Calculated properties

r²SCAN predicts that a (111) slab of CeO<sub>2</sub> (roughly 9 angstroms thick) has an electron affinity χ of 4.44 eV.
TASK gives a Sb-on-Mg substitution (Sb<sub>Mg</sub>) in Mg<sub>2</sub>CdS<sub>2</sub>Se (space group Cmc2<sub>1</sub>, No. 36) (1 out of 12) a total spin magnetic moment of the cell of 1 Bohr magnetons and a largest atomic spin magnetic moment of 0.348 Bohr magnetons.
r2SCAN+rVV10 gives Sr substituting for Ca in CaNi2P2O8 (space group R-3) (1 in 4) a theoretical width of the largest electronic gap close to E<sub>F</sub> of 3.188 eV and a theoretical electronic gap between occupied and empty levels of 3.188 eV.
HSE06 gives a neutral C interstitial in CdHgC4N4S4 (space group P1) (28-atom cell) (remark: doubtful) a theoretical width of the largest electronic gap close to E<sub>F</sub> of 1.775 eV. Experimentally, undoped CdHgC4N4S4 (I-4) has a band gap of 3.27 eV.
AM05 predicts that a (010)-oriented surface of SrAl<sub>2</sub>TiO<sub>6</sub> (space group C2/c, No. 15) (t<sub>film</sub> = 11.0 Å) has an ionization energy of 6.29 eV.
PET-OMat-S (machine-learned potential) predicts that a neutral Sb-on-Sn antisite defect (Sb<sub>Sn</sub>) in Sr<sub>2</sub>SnSb<sub>2</sub> (space group P4/mbm, No. 127) (supercell size: 30 atoms, reference: pure elements) has a ΔE<sub>f</sub> of 0.03 eV.
PBEsol+DMFT gives a (100) slab of Ti<sub>2</sub>In<sub>5</sub> (≈10 Å thick, In → Cd substitution at the outermost In sites) a theoretical electronic band gap of 0.00 eV.
AM05 gives a P-on-Po substitution (P<sub>Po</sub>) in NaLiPo (space group P4/nmm, No. 129) (1 out of 8) (remark: doubtful: it includes the strain energy of another functional's geometry) a substitution energy of 1.97 eV.